Simulation summary

- Co7Cu (P4/mmm, tetragonal): PBE mass density 8.901 g/cm^3, average nearest-neighbor distance ⟨dNN⟩ 2.479 Å, unit cell dimension a 2.499 Å, unit-cell edge length c 14.22 Å, average nearest-neighbor distance at the 12-coordinate Cu site 2.547 Å
- BiCu (R-3m, rhombohedral): r2SCAN mass density 10.47 g/cm^3, average nearest-neighbor distance ⟨dNN⟩ 2.785 Å, unit cell dimension a 3.940 Å, unit-cell edge length c 9.645 Å, average nearest-neighbor distance at the 12-coordinate Bi site 3.362 Å
- cesium lead tribromide (CsPbBr3) (I4/mcm, tetragonal): PBEsol mass density 4.910 g/cm^3, average nearest-neighbor distance ⟨dNN⟩ 3.106 Å, unit cell dimension a 8.115 Å, unit-cell edge length c 11.91 Å, shortest Pb–X distance (X any atom) 2.965 Å; vs expt.: CsPbBr3 (orthorhombic, Pnma): density 4.86 g/cm³
- TaNi6GeSi (P-6, hexagonal): PBEsol mass density 9.982 g/cm^3, average nearest-neighbor distance ⟨dNN⟩ 2.389 Å, unit cell dimension a 6.740 Å, unit-cell edge length c 2.680 Å, average first-shell bond length around the Ni site 2.549 Å
- WTa2N3 (P3, trigonal): r2SCAN mass density 14.45 g/cm^3, average nearest-neighbor distance ⟨dNN⟩ 2.064 Å, unit cell dimension a 5.188 Å, unit-cell edge length c 5.798 Å, average first-shell bond length around the W site 2.101 Å
- AlGaIn2Se6 (R3, rhombohedral): PBE mass density 5.511 g/cm^3, average nearest-neighbor distance ⟨dNN⟩ 2.611 Å, unit cell dimension a 6.747 Å, unit-cell edge length c 18.35 Å, average nearest-neighbor distance at the 4-coordinate Se site 2.712 Å
- niobium ditelluride (NbTe2) (R3m, rhombohedral): rVV10 mass density 6.859 g/cm^3, average nearest-neighbor distance ⟨dNN⟩ 2.843 Å, unit cell dimension a 3.740 Å, unit-cell edge length c 20.88 Å, average nearest-neighbor distance at the 6-coordinate Nb site 2.844 Å; vs expt.: NbTe2 (hexagonal): density 7.6 g/cm³ (298 K)
- TaBe12 (I4/mmm, tetragonal): PBE mass density 4.282 g/cm^3, average nearest-neighbor distance ⟨dNN⟩ 2.161 Å, unit cell dimension a 7.310 Å, unit-cell edge length c 4.197 Å, average nearest-neighbor distance at the 20-coordinate Ta site 2.683 Å; vs expt.: density 4.18 g/cm³ (given as specific gravity), a = 7.334, c = 4.267 Å (ThMn12 type)
- ZnCr4SiC2 (P-6m2, hexagonal): PBEsol mass density 6.447 g/cm^3, average nearest-neighbor distance ⟨dNN⟩ 2.093 Å, unit cell dimension a 2.820 Å, unit-cell edge length c 12.17 Å, average nearest-neighbor distance at the 12-coordinate Si site 2.642 Å
- tungsten mononitride (WN) (P6_3/mmc, hexagonal): PBEsol mass density 16.46 g/cm^3, average nearest-neighbor distance ⟨dNN⟩ 2.158 Å, unit cell dimension a 2.832 Å, unit-cell edge length c 11.49 Å, average nearest-neighbor distance at the 6-coordinate W site 2.177 Å; vs expt.: WN (hexagonal, P-6m2): density 15940 kg/m³, or 15.94 g/cm³
- InGaAlP3 (Imm2): PBE mass density 3.730 g/cm^3, average nearest-neighbor distance ⟨dNN⟩ 2.422 Å, unit cell dimension a 3.990 Å, cell length b 3.996 Å, unit-cell edge length c 17.00 Å, average nearest-neighbor distance at the 4-coordinate P site 2.450 Å
- wurtzite indium(III) antimonide: PBEsol mass density 5.673 g/cm^3, average nearest-neighbor distance ⟨dNN⟩ 2.820 Å, unit cell dimension a 4.598 Å, unit-cell edge length c 7.566 Å, average nearest-neighbor distance at the 4-coordinate Sb site 2.823 Å; vs expt.: InSb (F-43m): density 5.789 g/cm³ (single crystal, 293 K); InSb (P63mc): a = 4.571, c = 7.522 Å (nanostructure, X-ray diffraction)
- spinel Y2CdS4 (Fd-3m), +0.5% biaxial strain in the (001) plane: r2SCAN mass density 3.891 g/cm^3, average nearest-neighbor distance ⟨dNN⟩ 2.620 Å, d_min(Cd–first shell) 2.574 Å, maximum distance from Cd to its first-shell neighbors 2.574 Å, perpendicular strain ε⊥ along the (001) normal -0.637 %; vs expt.: unstrained Y2CdS4 (spinel, Fd-3m): density 3.94 g/cm³ (X-ray density)
- GaIn2YO6 (P-6m2, hexagonal): PBE mass density 5.932 g/cm^3, average nearest-neighbor distance ⟨dNN⟩ 2.103 Å, unit cell dimension a 3.547 Å, unit-cell edge length c 12.44 Å, average nearest-neighbor distance at the 5-coordinate Y site 2.151 Å
- CdCuMg2 (Fm-3m, cubic): PBEsol mass density 5.303 g/cm^3, average nearest-neighbor distance ⟨dNN⟩ 2.837 Å, unit cell dimension a 6.552 Å, average nearest-neighbor distance at the 8-coordinate Cu site 2.837 Å
- MoZrC2 (R-3m, rhombohedral): PBE mass density 7.592 g/cm^3, average nearest-neighbor distance ⟨dNN⟩ 2.238 Å, unit cell dimension a 3.193 Å, unit-cell edge length c 15.69 Å, average nearest-neighbor distance at the 6-coordinate Mo site 2.214 Å
- HfPd4Si (Pmmn, orthorhombic): PBE mass density 11.07 g/cm^3, average nearest-neighbor distance ⟨dNN⟩ 2.555 Å, unit cell dimension a 4.481 Å, cell length b 5.579 Å, unit-cell edge length c 7.584 Å, average nearest-neighbor distance at the 11-coordinate Hf site 2.817 Å
- AlGaTa2 (Cmmm, orthorhombic): PBE mass density 11.39 g/cm^3, average nearest-neighbor distance ⟨dNN⟩ 2.832 Å, unit cell dimension a 5.665 Å, cell length b 8.332 Å, unit-cell edge length c 2.833 Å, average nearest-neighbor distance at the 12-coordinate Ta site 2.871 Å
- face-centered cubic platinum, -0.8% (001) biaxial strain: PBEsol mass density 21.65 g/cm^3, average nearest-neighbor distance ⟨dNN⟩ 2.749 Å, d_min(Pt–first shell) 2.749 Å, maximum distance from Pt to its first-shell neighbors 2.775 Å, perpendicular strain ε⊥ along the (001) normal 1.101 %; vs expt.: unstrained Pt (native platinum, Fm-3m): density 21.45 g/cm³
- NaCl-type lithium iodide: PBEsol mass density 4.320 g/cm^3, average nearest-neighbor distance ⟨dNN⟩ 2.952 Å, unit cell dimension a 5.904 Å, average nearest-neighbor distance at the 6-coordinate I site 2.952 Å; vs expt.: density 4.06 g/cm³ (298 K), a = 6.025 Å (cubic rock salt, powder XRD)
- Ga4InAuSe8 (F-43m, cubic): PBEsol mass density 6.322 g/cm^3, average nearest-neighbor distance ⟨dNN⟩ 2.563 Å, unit cell dimension a 10.87 Å, average nearest-neighbor distance at the 6-coordinate Ga site 2.602 Å
- TiSnBa2O6 (Fm-3m, cubic): PBE mass density 6.477 g/cm^3, average nearest-neighbor distance ⟨dNN⟩ 2.187 Å, unit cell dimension a 8.198 Å, average nearest-neighbor distance at the 6-coordinate Sn site 2.103 Å
- GaAuSe2 (P3m1, trigonal): PBE+D3(BJ) mass density 7.599 g/cm^3, average nearest-neighbor distance ⟨dNN⟩ 2.608 Å, unit cell dimension a 4.062 Å, unit-cell edge length c 6.495 Å, average nearest-neighbor distance at the 7-coordinate Ga site 2.708 Å
- GaB3N3P (Pmm2, orthorhombic): PBE+D3(BJ) mass density 3.078 g/cm^3, average nearest-neighbor distance ⟨dNN⟩ 1.553 Å, unit cell dimension a 2.808 Å, cell length b 6.673 Å, unit-cell edge length c 5.043 Å, average nearest-neighbor distance at the 3-coordinate Ga site 1.806 Å
- Al3Ga2N4As (R3m, rhombohedral): PBE mass density 4.369 g/cm^3, average nearest-neighbor distance ⟨dNN⟩ 1.982 Å, unit cell dimension a 3.107 Å, unit-cell edge length c 47.91 Å, average nearest-neighbor distance at the 4-coordinate N site 1.919 Å
- MoHfS4 (Pm, monoclinic): PBE+D3(BJ) mass density 5.933 g/cm^3, average nearest-neighbor distance ⟨dNN⟩ 2.444 Å, unit cell dimension a 5.833 Å, cell length b 3.301 Å, unit-cell edge length c 6.156 Å, angle β between the conventional lattice vectors a and c 108.0 °
- W2N (I41/amd): LDA mass density 18.16 g/cm^3, unit cell dimension a 4.216 Å, unit-cell edge length c 7.858 Å, average nearest-neighbor distance at the 3-coordinate W site 2.100 Å; vs expt.: W2N (cubic, Fm-3m): density 17.7 g/cm³
- normal spinel magnesium gallate, -1% (001) biaxial strain: PBEsol mass density 5.210 g/cm^3, average nearest-neighbor distance ⟨dNN⟩ 1.973 Å, d_min(O–first shell) 1.966 Å, maximum distance from O to its first-shell neighbors 2.012 Å, perpendicular strain ε⊥ along the (001) normal 1.228 %; vs expt.: unstrained MgGa2O4 (spinel, Fd-3m): density 5.298 g/cm³ (X-ray density)
- CrTiC (R3m, rhombohedral): PBE mass density 5.428 g/cm^3, average nearest-neighbor distance ⟨dNN⟩ 2.009 Å, unit cell dimension a 2.985 Å, unit-cell edge length c 13.30 Å, average nearest-neighbor distance at the 3-coordinate Cr site 1.952 Å
- α-bismuth: PBE mass density 9.461 g/cm^3, average nearest-neighbor distance ⟨dNN⟩ 3.105 Å, unit cell dimension a 4.583 Å, unit-cell edge length c 12.10 Å, shortest Bi–X distance (X any atom) 3.105 Å; vs expt.: density 9.8 g/cm³ (A7, 293 K), a = 4.546, c = 11.862 Å (rhombohedral, 298 K, hexagonal axes)
- Al3GaP4 (Pmm2, orthorhombic): r2SCAN mass density 2.881 g/cm^3, average nearest-neighbor distance ⟨dNN⟩ 2.328 Å, unit cell dimension a 4.037 Å, cell length b 5.611 Å, unit-cell edge length c 6.985 Å, average nearest-neighbor distance at the 5-coordinate P site 2.520 Å
- Li2TaSbO6 (R3): PBEsol mass density 6.566 g/cm^3, average nearest-neighbor distance ⟨dNN⟩ 1.966 Å, unit cell dimension a 5.138 Å, unit-cell edge length c 13.69 Å, average nearest-neighbor distance at the 6-coordinate Sb site 1.992 Å